First-principles data

We ran hybrid DFT (HSE06) on Fe(N2H5)2(SO4)2 (space group P-1) and found that its calculated E_g (direct) is 4.22 eV. When the (10-11) surface of ThAl2 (space group P6/mmm) is calculated with DFT (LDA), the surface energy γ is 1.5 J/m^2. In the lab, ScBa2SbO6 (Fm-3m) shows a band gap of 4.2 eV (powder, diffuse reflectance). When ScBa2SbO6 (space group Fm-3m) is calculated with DD-RSH-CAM with spin-orbit coupling, the calculated E_gap is 6.9 eV. When Ga2CoGd (space group Cmmm) is calculated with DFT (r2SCAN), the bulk modulus B_0 is 94 GPa. As measured, Lu2CaO4 (Pnma) has a density of 8.09 g/cm³ (CaFe2O4 type, single crystal, X-ray diffraction). We ran DFT-PBEsol on Lu2CaO4 (space group Pnma) and found that its D_calc is 8.34 g/cm³ and its energy relative to competing phases is 32 meV per atom. When GaTa3Si (space group Cmmm) is calculated with DFT (r2SCAN), the elastic shear modulus is 127 GPa and the modulus of elasticity in tension is 319 GPa. We ran hybrid DFT (HSE06) on LiCaGaF6 (space group P-31c) and found that its calculated E_gap is 9.2 eV. When MoIn15As16 (space group Fmm2) is calculated with r²SCAN+rVV10, the volume per atom is 28 Å^3/atom. When RuSi2 (space group Cmce) is calculated with DFT (r2SCAN), the D_calc is 6.25 g/cm³, the energy relative to competing phases is -47 meV per atom and the cohesive energy per atom is 5.78 eV/atom. When Ti2Sc2O7 (space group C2/m) is calculated with r²SCANh, the magnetic moment per atom is 0.0 μB per atom. We ran hybrid DFT (HSE06) on Ga8Ba8O19 (space group C2/m) and found that its calculated E_g (direct) is 2.74 eV, its calculated E_g (with SOC) is 2.51 eV, its D_calc is 6.25 g/cm³ and its energy relative to competing phases is 136 meV per atom. When a H interstitial (H_i) in ordered GaSb0.25As0.75 (space group P-43m) is calculated with the study of a defect (r²SCAN+rVV10, against HSE06's band edges), the defect formation energy at mid-gap under the most favorable growth conditions is 1.92 eV.